Calculated properties

- Nb, (111)-oriented surface, 12.3-Å-thick slab: optB88-vdW work function Φ 4.1 eV; vs measured: work function 4.36 eV (bcc, single crystal, (111) face)
- B1 AlN, (001)-oriented surface, 18.2-Å-thick slab: HSE06@PBE calculated smallest direct gap 4.423 eV; vs measured: AlN (F-43m): smallest direct gap 5.93 eV (film, spectroscopic ellipsometry)
- BiSbTe3 (space group R3m), sheet, 3 layers: RPBE+D3 (remark: doubtful) ionization energy 4.4 eV
- rhombohedral GeSb2Se4 (space group R3m), two-dimensional structure, 1 ML: r²SCAN+rVV10 (remark: doubtful) ionization energy 5.0 eV
- white tin (Sn): PBEsol density of states within about 0.4 eV of the Fermi energy 0.502 states/eV per atom
- GaSb, (100)-oriented slab, around 11 Å in thickness: rev-vdW-DF2 density of states within about 0.2 eV of the Fermi energy 0.361 states/eV per atom
- orthorhombic InGa2P3 (space group Cmc2_1), (110)-oriented surface, 3.9-Å-thick slab: LDA (remark: doubtful: it includes the strain energy of another functional's geometry) γ_surf 0.7 J m-2
- tetragonal ScNbGa2 (space group P4/mmm), (110)-oriented surface, 6.1-Å-thick slab: PBEsol work function Φ 3.9 eV
- trigonal MgCdSSe (space group P3m1), neutral missing magnesium atom, 36-atom host supercell, chemical potentials taken from the elemental phases: r²SCAN+rVV10 (remark: doubtful: it includes the strain energy of another functional's geometry) defect formation energy 5.9 eV
- Zn3Si2GeN6 (space group P31m): PET-MAD-S 1.6+D3(BJ) (machine-learned potential) elastic modulus C44 81.01 GPa, Poisson's ratio (Hill) 0.266, longitudinal sound speed in the polycrystalline material 7.710 km s⁻¹, speed of sound (shear waves, polycrystal) 4.353 km s⁻¹, Debye temperature from elastic wave velocities 654.9 K
- PtAsCu6 (space group Fm-3m), Hg substituting for Pt, 1 in 4: PBEsol density of states within about 0.4 eV of the Fermi energy 0.374 states/eV per atom
- monoclinic BiSb3Se4Te2 (space group Pm): SevenNet-l3i5+D3(BJ) (machine-learned potential) bulk modulus 37 GPa
- orthorhombic ordered Ge0.125Si0.875 (space group Cmm2), (010)-oriented surface, 19.0 Å slab, dangling bonds saturated with H: PBE surface energy referenced to the bulk and molecular H2 0.446 J m-2
- Pb3Sn, (0001) film, about 11 Å thick, with Ge for the outermost Pb: r2SCAN work function Φ 4.6 eV
- orthorhombic PtNiGe2 (space group Pmn2_1), (100)-oriented surface, 5.4-Å-thick slab: PBEsol γ_surf 1.5 J m-2
- zinc-blende Si0.5Ge0.5 (space group F-43m), (110)-oriented surface, 11.9 Å slab, dangling bonds saturated with H: PBE0@PBE electron affinity χ 2.9 eV